First-principles data

With revPBE+D3, we obtain for orthorhombic LaFeO3 (Pnma) (remark: in its own antiferromagnetic order) a magnetic moment of 0.0 μB/atom. In the lab, LaFeO3 (Pnma) shows a saturation moment per atom of 0.0088 μB (orthorhombic perovskite, single crystal, in a saturating field, weak ferromagnetic moment of canted antiferromagnet, bulk). Calculations on half-Heusler titanium cobalt antimonide (F-43m) with DFT-PBE yield a magnetic moment of 0.0 μB/atom. Calculations on inverse Heusler Fe2CoSi with LAK yield a magnetic moment of 1.6 μB/atom. Measurements on it find a saturation moment per atom of 1.22 μB (polycrystal, 5 K, SQUID magnetometry at 5 T). Calculations on MAX-phase chromium aluminium carbide with DFT-PBE (remark: in its own antiferromagnetic order) yield a magnetic moment of 0.0 μB/atom. With hybrid DFT (HSE06), we obtain for bcc elemental tantalum a magnetic moment of 0.0 μB/atom. With vdW-DF2, we obtain for CsCl-type iron monoaluminide a magnetic moment of 0.3 μB/atom. Calculations on Y-123 (yttrium barium cuprate) with B3LYP yield a magnetic moment of 0.0 μB/atom. Calculations on rhombohedral samarium metal with PBE+D3 (remark: 4f moments left out) yield a magnetic moment of 0.0 μB/atom.